DFT results

monoclinic Cr1 La1 O1 Se2 in C2/m
functional: r²SCAN
G: 52.2 GPa
tensile modulus: 133 GPa
Poisson's ratio ν: 0.27
ρ: 6.32 g/cm^3
bulk modulus under hydrostatic loading: 95.2 GPa
A_U: 0.12

tetragonal Al1 Ga5 In1 in P4/mmm
functional: r²SCAN
G: 10.0 GPa
tensile modulus: 28.3 GPa
Poisson's ratio ν: 0.41
ρ: 5.95 g/cm^3
bulk modulus under hydrostatic loading: 52.8 GPa
A_U: 0.85

tetragonal Ga4 Ir3 La2 Ru1 in P-4m2
functional: r²SCAN
G: 33.1 GPa
tensile modulus: 92.0 GPa
Poisson's ratio ν: 0.39
ρ: 10.8 g/cm^3
bulk modulus under hydrostatic loading: 137 GPa
A_U: 0.30

CaCu6Sn2 in P4/mmm
functional: r²SCAN
G: 31.9 GPa
tensile modulus: 85.1 GPa
Poisson's ratio ν: 0.33
ρ: 7.18 g/cm^3
bulk modulus under hydrostatic loading: 85.0 GPa
A_U: 2.8

hexagonal Be1 La3 Lu1 S7 in P6_3
functional: r²SCAN
G: 31.6 GPa
tensile modulus: 79.1 GPa
Poisson's ratio ν: 0.25
ρ: 4.82 g/cm^3
bulk modulus under hydrostatic loading: 53.3 GPa
A_U: 0.05

VO2 in Pbca
functional: r²SCAN+U
G: 96.5 GPa
tensile modulus: 252 GPa
Poisson's ratio ν: 0.30
ρ: 4.47 g/cm^3
bulk modulus under hydrostatic loading: 213 GPa
A_U: 0.25
experiment: VO2 (monoclinic M1, P21/c): bulk modulus 194 GPa (single crystal, 300 K, single-crystal XRD equation of state); VO2 (monoclinic, P21/c): density 4.65 g/cm³ (X-ray density)

rhombohedral Cr1 Mn3 S6 in R-3
functional: r²SCAN
G: 26.9 GPa
tensile modulus: 70.5 GPa
Poisson's ratio ν: 0.31
ρ: 3.72 g/cm^3
bulk modulus under hydrostatic loading: 61.5 GPa
A_U: 0.90

tetragonal Co2 N1 Ni1 Pd1 in P4/mmm
functional: r²SCAN
G: 84.5 GPa
tensile modulus: 224 GPa
Poisson's ratio ν: 0.33
ρ: 9.08 g/cm^3
bulk modulus under hydrostatic loading: 215 GPa
A_U: 0.18